Computed values

Within r2SCAN, Rh2O3(II)-type gallium sesquioxide is found to have a maximum distance from O to its first-shell neighbors of 2.130 Å. CrCdInF6 [P312] was studied in LDA+U (remark: without LO-TO splitting), where its highest Γ-point phonon frequency equals 506 1/cm. Within optB88-vdW, Nb5Pb3 [Cmmm] is found to have an average DOS within approximately ±0.2 eV of the Fermi level of 0.727 states/eV per atom. Within PET-OMat-S (machine-learned potential), trigonal TiNb2CN2 [P3m1] is found to have a Hill shear modulus of 138.6 GPa, a VRH-averaged elastic modulus E of 354.3 GPa, a single-crystal elastic constant C11 of 473.8 GPa, a single-crystal elastic constant C12 of 151.9 GPa, a single-crystal elastic constant C13 of 123.2 GPa and a single-crystal elastic constant C33 of 669.4 GPa. Within DD-r²SCANH, tetragonal NaK2Br3 [I4/mmm] is found to have a calculated direct band gap of 7.374 eV. Within mTASK, ZnAl2S4 [P-42m] is found to have a calculated direct band gap of 4.864 eV. Within r2SCAN, rhombohedral InAl4As4Bi [R3m] is found to have an orientationally averaged effective hole mass (harmonic average) of 0.170 m0. Within PBEsol, monoclinic Ba2YK5S6 [C2/m] is found to have an average distance from the K site to its first coordination shell of 3.259 Å. tetragonal SrZn2AlGe [I4mm] was studied in MS-PBEl, where its average DOS within approximately ±0.2 eV of the Fermi level equals 0.237 states/eV per atom. Within WC, tetragonal Au2AgGa [I4/mmm] is found to have a heat of formation of -0.11 eV per atom. Within r2SCAN, orthorhombic ZrPdZnIn [Imm2] is found to have an average DOS within approximately ±0.4 eV of the Fermi level of 0.349 states/eV per atom and a frequency of the highest optical mode at Γ in the computed cell of 201.2 1/cm. Ba4Se3Te [I4/mmm] (+0.5% uniaxial strain along [110]) was studied in r2SCAN, where its lowest zone-centre optic mode frequency (negative when imaginary) equals 48.93 1/cm, its mean electronic dielectric constant ε∞ equals 4.903 and its polarization-averaged long-wavelength refractive index equals 2.214. tetragonal NbNi [P4/mmm] (lattice parameters set to VNi values) was studied in HISS, where its lowest zone-centre optic mode frequency (negative when imaginary) equals 246.5 1/cm. Within r2SCAN, hexagonal BaSbSi [P-6m2] is found to have a cell volume per atom of 32.1 A^3/atom. tetragonal Nb2Zn [I4/mmm] was studied in MS-PBEl, where its cell volume per atom equals 16.6 A^3/atom. Within sX-LDA, hexagonal lutetium oxysulphide [P6_3/mmc] (lattice parameters set to Sc2O2S values) is found to have a calculated direct band gap of 3.915 eV. As measured, unstrained Lu2O2S (P-3m1) has a band gap of 4.48 eV (powder, diffuse reflectance).